First-principles data

formula & symmetry & system & expt. & functional & remark & calculated band gap [eV] \\
\hline
CdBrI & - & ultrathin sheet, -0.8% biaxial strain in its plane & - & PBE0@PBE & doubtful: the k-points may have missed a band edge, or a crossing of bands & 4.31 \\
AlB2N2P & Cm & -0.5% uniaxial strain along [001] & - & DFT (LDA) & - & 0.58 \\
galena (lead sulfide) & - & at 3 GPa & PbS (NaCl type, Fm-3m) at ambient pressure: band gap 0.42 eV & DFT (LDA) & - & 0.00 \\
hexagonal lanthanum oxysulfide & No. 164 & +6.75% shear strain between [11-20] and [1-100] & - & HSE06@PBE & - & 4.30 \\
MgY2Te4 & No. 187 & +2% biaxial strain in the (0001) plane & - & GW (G₀W₀@PBEsol) & - & 2.11 \\
Y2AuO4 & No. 139 & - & - & PBE+U & - & 0.00 \\
PbAl2TiO6 & No. 123 & - & - & DFT-r2SCAN & - & 0.64 \\
CaPbSn2Se6 & P4/mmm & - & - & DFT (LDA) & - & 0.00 \\
Ge2ZrSnO6 & No. 160 & -1% biaxial strain in the (10-10) plane & - & LAK & - & 2.71 \\
SrZrO3 & Pnma & - & - & HSE06@PBE & - & 5.61 \\
SiO2 & P6222 & - & SiO2 (amorphous): band gap 8.8 eV (photoconductivity threshold taken as the gap) & HSE06@PBE & - & 7.53 \\
Pb2GeSiO8 & No. 35 & on the lattice of Sn2GeSiO8 & - & DFT-PBEsol & - & 0.47 \\
Mg3PSb & No. 156 & - & - & GW (G₀W₀@LDA) & - & 1.06 \\
h-boron nitride & No. 194 & -3% biaxial strain in the (0001) plane & unstrained BN (hexagonal, P63/mmc): band gap 6.4 eV (approximate) & GW (G₀W₀@PBEsol) & - & 5.40 \\
wurtzite gallium antimonide & No. 186 & at 2 GPa & GaSb (P63mc): band gap 0.84 eV (nanostructure, monochromated valence EELS onset) & DFT-r2SCAN & - & 0.49 \\
rock-salt LiCl & Fm-3m & - & band gap 9.4 eV & WC & - & 6.25 \\
Cd2SeTe & No. 156 & - & - & DFT-HSE06 & - & 0.98 \\
CdMg3SeTe3 & No. 25 & - & - & PBE+D3(BJ) & - & 1.72 \\
In2Ga3Sb5 & No. 119 & +2.4% biaxial strain in the (001) plane & unstrained Ga0.6In0.4Sb (alloy, F-43m): band gap 0.4 eV (polycrystal, 300 K, electrical and optical) & HSEsol & doubtful: the step to a band edge, which was taken from another method's bands, may not hold here & 0.00 \\
diamond cubic silicon & - & - & band gap 1.1 eV (crystalline) & PBE0 & - & 1.76 \\
Pt3In3Sn2 & No. 25 & on the lattice of Pt3Cd3Sn2 & - & DFT-PBEsol & - & 0.00 \\
TeMoO6 & - & ultrathin sheet & - & DFT-PBE & - & 0.00 \\
HgZnSSe & R3m & -3.6% uniaxial strain along [0001] & - & DFT-HSE06 & - & 0.96 \\
TiNbO4 & No. 115 & at 6 GPa & - & DFT-HSE06 & - & 0.00 \\
magnesium titanate (MgTiO3) & No. 12 & - & MgTiO3 (R-3): band gap 3.7 eV (298 K) & DFT-r2SCAN & - & 3.96 \\
ScGaO3 & No. 194 & - & - & DFT-HSE06 & - & 4.66 \\
LaBiAl2O6 & I-42m & at 1.5 GPa & - & DFT-r2SCAN & - & 3.06 \\
GeSi5C6 & No. 156 & -1.5% biaxial strain in the (0001) plane & - & LAK & - & 2.44 \\
Sn2SeTe3 & No. 156 & on the lattice of Mo2SeTe3 & - & DFT-r2SCAN & - & 0.00 \\
K3Mo2Cl9 & P63/mmc & +1.2% biaxial strain in the (0001) plane & - & DFT-PBE & - & 0.91 \\
InGa2P3 & No. 186 & - & - & DFT-HSE06 & - & 1.68 \\
K2SrH2Br2 & P4/mmm & at 2 GPa & - & PBEsol+D3 & - & 2.64 \\